Relaxed structures from a DFT study of Ni on Ti's site in Pb2ZrTiO6 (R3m)

They can include metastable forms and reference structures, such as a clean host or a free molecule. Learned potentials proposed many of the starting structures, and made any amorphous part.

A periodic cell (36 O, 12 Pb, 6 Ti and 6 Zr atoms), relaxed in DD-RSH-CAM:
60
Lattice="5.7339 -6.621 -4.7477 -2.867 8.2762 -4.7477 5.7339 6.621 4.7477" pbc="T T T"
O 4.226 2.411 -7.643
Ti 2.896 1.663 -6.242
O 5.708 -1.655 -5.313
O 4.302 0.856 -5.332
O 2.907 3.326 -5.331
O 1.42 5.784 -5.325
O 4.303 5.826 -5.31
O 7.146 5.775 -5.331
Pb 2.953 -1.663 -4.751
Pb 5.706 -6.576 -4.742
Pb -0.002 3.328 -4.718
Pb 5.745 3.321 -4.739
Pb 2.843 8.276 -4.733
Zr 5.791 0 -3.87
Zr 2.877 4.963 -3.855
Zr 8.597 4.988 -3.865
O 7.284 -0.859 -2.864
O 4.216 -0.825 -2.9
O 5.671 1.747 -2.865
O 1.323 4.09 -2.873
O 4.366 4.096 -2.857
O 7.07 4.076 -2.879
O 2.809 6.718 -2.885
O 8.53 6.726 -2.869
O 1.5 9.042 -2.895
O 4.221 9.039 -2.877
O 7.264 9.099 -2.881
Pb 5.718 -3.325 -2.392
Pb 3.057 1.604 -2.426
Pb 8.73 1.732 -2.407
Pb 0.067 6.69 -2.41
Pb 5.779 6.663 -2.392
Ti 2.862 -1.663 -1.493
Ti 8.585 -1.629 -1.485
Ti 0.055 3.32 -1.484
Ti 5.777 3.333 -1.484
Ti 2.889 8.302 -1.497
O 2.93 0.011 -0.594
O 8.667 0.012 -0.572
O 1.401 2.483 -0.552
O 4.316 2.5 -0.567
O 7.181 2.524 -0.558
O 10.037 2.5 -0.57
O 5.746 4.977 -0.573
O 4.27 7.437 -0.583
O 1.423 7.464 -0.586
O 7.157 7.494 -0.573
O 2.829 9.929 -0.584
O 4.309 12.418 -0.566
Pb 2.949 4.993 0.011
Zr 2.863 1.673 0.868
Zr 8.595 1.673 0.883
Zr 5.785 6.628 0.889
O 2.872 3.413 1.864
O 8.669 3.436 1.864
O 4.253 5.709 1.853
O 7.249 5.723 1.888
O 5.668 8.367 1.884
O 4.332 10.684 1.869
Pb 5.67 3.375 2.346

A periodic cell (1 Ni, 36 O, 12 Pb, 5 Ti and 6 Zr atoms, charge -1, atomic moments summing to 2.9 μB), relaxed in HSE06 with forces of up to 0.11 eV/Å left:
60
Lattice="5.7339 -6.621 -4.7477 -2.867 8.2762 -4.7477 5.7339 6.621 4.7477" pbc="T T T"
Pb 2.88 1.623 -9.474
O 4.233 2.454 -7.622
Pb 2.902 4.842 -7.116
Ni 2.887 1.64 -6.317
O 5.728 -1.653 -5.322
O 4.318 0.809 -5.313
O 2.899 3.367 -5.297
O 1.419 5.802 -5.303
O 4.312 5.809 -5.31
O 7.171 5.806 -5.321
Pb 2.855 -1.504 -4.77
Pb 5.603 3.244 -4.781
Pb 0.078 3.304 -4.76
Zr 5.742 -0.02 -3.864
Zr 8.588 4.911 -3.884
Zr 2.872 4.981 -3.855
O 7.27 -0.853 -2.87
O 4.194 -0.849 -2.873
O 5.717 1.745 -2.894
O 1.364 4.076 -2.866
O 4.366 4.057 -2.866
O 7.082 4.076 -2.854
O 2.873 6.739 -2.874
O 8.603 6.684 -2.899
O 7.22 9.047 -2.857
O 1.518 9.061 -2.883
O 4.231 9.062 -2.888
Pb 8.599 1.643 -2.416
Pb 2.893 1.686 -2.434
Pb -0.086 6.657 -2.406
Pb 5.854 6.735 -2.401
Ti 2.879 -1.656 -1.486
Ti 8.607 -1.655 -1.484
Ti 0 3.313 -1.486
Ti 5.747 3.337 -1.5
Ti 2.864 8.263 -1.496
O 2.845 0 -0.571
O 8.606 0.002 -0.572
O 1.427 2.497 -0.57
O 4.299 2.469 -0.585
O 7.152 2.456 -0.578
O 10.039 2.477 -0.573
O 5.716 4.94 -0.552
O 1.446 7.452 -0.564
O 4.291 7.458 -0.566
O 2.873 9.936 -0.593
O 4.299 12.419 -0.573
O 7.155 7.39 -0.545
Pb 5.767 0.022 0.004
Pb 2.879 4.974 -0.001
Zr 2.885 1.66 0.86
Zr 8.609 1.7 0.87
Zr 5.738 6.639 0.876
O 2.854 3.412 1.867
O 8.59 3.419 1.882
O 4.216 5.741 1.871
O 7.23 5.73 1.878
O 5.725 8.38 1.878
O 4.392 10.713 1.867
Pb 5.767 3.337 2.334

A periodic cell (1 Ni, 36 O, 12 Pb, 5 Ti and 6 Zr atoms, charge -3, atomic moments summing to 1 μB), relaxed in r2SCAN with forces of up to 0.17 eV/Å left:
60
Lattice="5.7339 -6.621 -4.7477 -2.867 8.2762 -4.7477 5.7339 6.621 4.7477" pbc="T T T"
Pb 2.857 1.628 -9.377
O 4.298 2.461 -7.742
Pb 2.867 4.42 -7.211
Ni 2.872 1.429 -5.351
O 5.647 -1.665 -5.253
O 4.657 0.964 -5.291
O 1.415 5.802 -5.272
O 7.164 5.774 -5.335
O 2.849 3.384 -5.202
O 4.318 5.847 -5.215
Pb 2.981 -1.739 -4.782
Pb 5.672 3.232 -4.815
Pb 0.078 3.281 -4.782
Pb 2.788 8.175 -4.769
Zr 8.603 4.9 -3.919
Zr 5.803 -0.046 -3.849
Zr 2.862 4.964 -3.838
O 7.189 9.158 -3.004
O 7.341 -0.884 -2.864
O 7.077 4.036 -2.913
O 8.531 6.623 -2.901
O 2.828 6.742 -2.866
O 1.468 9.021 -2.861
O 4.195 -0.78 -2.842
O 5.672 1.73 -2.831
O 1.327 4.061 -2.84
O 4.355 4.062 -2.819
O 4.218 9.027 -2.844
Pb 3.021 1.522 -2.61
Pb 8.714 1.72 -2.455
Pb 6.021 6.815 -2.476
Pb -0.227 6.921 -2.502
Ti 2.889 -1.683 -1.487
Ti 8.539 -1.685 -1.487
Ti 0.038 3.349 -1.484
Ti 5.748 3.383 -1.525
Ti 2.867 8.219 -1.492
O 8.609 0.025 -0.606
O 7.201 2.541 -0.619
O 9.973 2.563 -0.58
O 5.807 5.014 -0.584
O 6.791 7.669 -0.55
O 2.819 9.914 -0.615
O 4.295 12.391 -0.596
O 2.942 -0.047 -0.527
O 1.385 2.538 -0.499
O 4.418 2.554 -0.475
O 1.51 7.374 -0.505
O 4.179 7.369 -0.476
Pb 2.928 5.086 -0.06
Zr 2.922 1.727 0.758
Zr 8.49 1.668 0.811
Zr 5.751 6.624 0.914
O 8.625 3.442 1.835
O 2.887 3.364 1.948
O 4.256 5.637 1.862
O 7.285 5.791 1.897
O 5.637 8.366 1.938
O 4.338 10.679 1.89
Pb 5.608 3.349 2.309

A periodic cell (1 Ni, 36 O, 12 Pb, 5 Ti and 6 Zr atoms, charge -1, atomic moments summing to 1 μB), relaxed in r2SCAN with forces of up to 0.18 eV/Å left:
60
Lattice="5.7339 -6.621 -4.7477 -2.867 8.2762 -4.7477 5.7339 6.621 4.7477" pbc="T T T"
O 4.265 2.439 -7.68
Pb 2.886 4.843 -7.171
Ni 2.852 1.656 -6.366
O 5.661 -1.668 -5.288
O 4.285 0.908 -5.321
O 2.829 3.278 -5.331
O 1.448 5.785 -5.32
O 4.301 5.752 -5.299
O 7.184 5.817 -5.299
Pb 0.202 3.171 -4.871
Pb 2.942 -1.606 -4.786
Pb 5.593 3.232 -4.844
Zr 5.763 -0.017 -3.877
Zr 2.863 4.978 -3.859
Zr 8.617 4.965 -3.863
O 4.172 -0.809 -2.871
O 5.702 1.754 -2.876
O 1.315 4.04 -2.881
O 4.324 4.017 -2.86
O 2.868 6.707 -2.869
O 1.5 9.019 -2.873
O 7.229 -0.886 -2.848
O 7.049 4.139 -2.827
O 8.561 6.723 -2.783
O 4.22 9.061 -2.815
O 7.262 9.052 -2.811
Pb 3.026 1.67 -2.511
Pb 8.784 1.744 -2.476
Pb 5.875 6.641 -2.42
Pb -0.104 6.813 -2.442
Ti 2.877 -1.668 -1.492
Ti 8.599 -1.655 -1.479
Ti 0.034 3.343 -1.52
Ti 5.787 3.311 -1.52
Ti 2.876 8.299 -1.483
O 2.872 -0.022 -0.575
O 4.323 2.437 -0.595
O 1.413 2.467 -0.566
O 5.653 4.949 -0.558
O 1.389 7.438 -0.581
O 8.566 -0.032 -0.507
O 10.065 2.415 -0.526
O 7.175 2.497 -0.53
O 4.19 7.409 -0.486
O 7.031 7.468 -0.507
O 2.821 9.931 -0.53
O 4.305 12.402 -0.531
Pb 0.064 0.093 -0.055
Pb 5.754 -0.018 -0.017
Pb 2.928 5.052 -0.041
Zr 2.915 1.704 0.829
Zr 8.604 1.651 0.868
Zr 5.764 6.604 0.89
O 2.887 3.404 1.89
O 8.66 3.402 1.876
O 4.189 5.729 1.897
O 7.203 5.661 1.917
O 5.64 8.351 1.903
O 4.275 10.644 1.973
Pb 5.734 3.384 2.334
